DFT results

Task: estimate the r2SCANh result for Cu2SnSeS2 (Cc, No. 9).
Answer: theoretical smallest direct gap 0.52 eV, density 5.13 g cm⁻³ and E_hull (compound itself excluded from the hull) -4 meV atom⁻¹

Task: estimate the HSE06 result for Ho6WO12 (R-3) (remark: 4f levels left out).
Answer: theoretical smallest direct gap 4.51 eV

Q: What does r2SCAN give for Ca3Ga4O9 (Cmm2, No. 35)?
A: The theoretical smallest direct gap is 3.37 eV.

Q: What does HSE06 give for ZnGa4As4S (R3m, No. 160)?
A: The theoretical smallest direct gap is 1.35 eV, the theoretical band gap in the presence of spin-orbit coupling is 1.23 eV, the density is 5.00 g cm⁻³ and the E_hull (compound itself excluded from the hull) is 21 meV atom⁻¹.

Q: What does HSE06 give for Cu2BeSiS4 (I-42m, No. 121)?
A: The theoretical smallest direct gap is 2.84 eV.

Task: estimate the HSE06+D3 result for BeSnSb2 (I-42d, No. 122).
Answer: theoretical smallest direct gap 0.70 eV, density 5.81 g cm⁻³ and E_hull (compound itself excluded from the hull) 18 meV atom⁻¹

Q: What does B3LYP give for Y2ScN3 (C2/m, No. 12)?
A: The theoretical smallest direct gap is 2.08 eV, the theoretical band gap in the presence of spin-orbit coupling is 1.49 eV, the density is 5.31 g cm⁻³ and the E_hull (compound itself excluded from the hull) is 56 meV atom⁻¹.

Task: estimate the HSEsol result for Cd2Zn2TeSe3 (C2, No. 5).
Answer: theoretical smallest direct gap 1.68 eV, density 5.68 g cm⁻³ and E_hull (compound itself excluded from the hull) 26 meV atom⁻¹

Q: What does HSE06 give for BaCd2P2 (P-3m1, No. 164)?
A: The theoretical smallest direct gap is 1.49 eV, the theoretical band gap in the presence of spin-orbit coupling is 1.46 eV, the density is 5.48 g cm⁻³ and the E_hull (compound itself excluded from the hull) is -86 meV atom⁻¹.
Measurements on it find a band gap of 1.46 eV (powder, photoluminescence).

Q: What does HSE06 give for Li3BN2 (P42/mnm)?
A: The theoretical smallest direct gap is 5.20 eV.

Q: What does HSE06 give for cesium hexachlororuthenate (Cs2RuCl6) (Fm-3m, No. 225)?
A: The theoretical smallest direct gap is 1.74 eV.

Q: What does HSE06 give for LaTa3O9 (Pnma, No. 62)?
A: The theoretical smallest direct gap is 4.36 eV, the theoretical band gap in the presence of spin-orbit coupling is 4.32 eV, the density is 8.68 g cm⁻³ and the E_hull (compound itself excluded from the hull) is 11 meV atom⁻¹.
Experimentally, LaTa3O9 (perovskite) has a band gap of 3.87 eV.

Q: What does HSE06 give for Pb3TiO5 (Pmmn, No. 59)?
A: The theoretical smallest direct gap is 3.72 eV.

Task: estimate the HSE06 result for Mn2InW3Se8 (Cm, No. 8).
Answer: theoretical smallest direct gap 1.05 eV

Task: estimate the HSE06 result for PNF2 (Cmc21, No. 36).
Answer: theoretical smallest direct gap 7.52 eV

Q: What does HSE06 give for spinel magnesium indium sulfide?
A: The theoretical smallest direct gap is 2.75 eV and the theoretical band gap in the presence of spin-orbit coupling is 2.73 eV.

Q: What does HSE06 give for YVO2(SeO3)2 (P21/c, No. 14)?
A: The theoretical smallest direct gap is 4.15 eV, the density is 3.55 g cm⁻³ and the E_hull (compound itself excluded from the hull) is -2 meV atom⁻¹.
In the lab, YVO2(SeO3)2 (Aem2) shows a band gap of 2.7 eV (powder, UV-vis diffuse reflectance). In the lab, YVO2(SeO3)2 (phase not stated) shows a density of 4.571 g/cm³ (orthorhombic, space group Amb2 setting, X-ray diffraction).

Task: estimate the r2SCAN+rVV10 result for YAlSe3 (Pm, No. 6).
Answer: theoretical smallest direct gap 2.06 eV

Task: estimate the HSE06 result for AgMg2InSe4 (Pmn21).
Answer: theoretical smallest direct gap 2.23 eV

Q: What does HSE06 give for SiAsS (P-1)?
A: The theoretical smallest direct gap is 2.53 eV.

Q: What does r2SCAN give for AgHgSF (Pmma)?
A: The theoretical smallest direct gap is 0.83 eV.

Q: What does HSE06+D3 give for Li2PdO2 (Immm)?
A: The theoretical smallest direct gap is 3.84 eV, the density is 5.18 g cm⁻³ and the E_hull (compound itself excluded from the hull) is -68 meV atom⁻¹.
Measurements on Li2PdO2 (Immm) find a density of 4.85 g/cm³ (Li2CuO2 type, single crystal, X-ray density, single-crystal X-ray diffraction).

Q: What does HSE06 give for Gd2ZrO5 (Pnma, No. 62)?
A: The theoretical smallest direct gap is 5.43 eV.

Task: estimate the HSE06 result for indium monosulfide (InS) (P63/mmc, No. 194).
Answer: theoretical smallest direct gap 1.59 eV
Experimentally, InS (Pnnm) has a smallest direct gap of 2.45 eV (single crystal, 290 K, electroreflectance).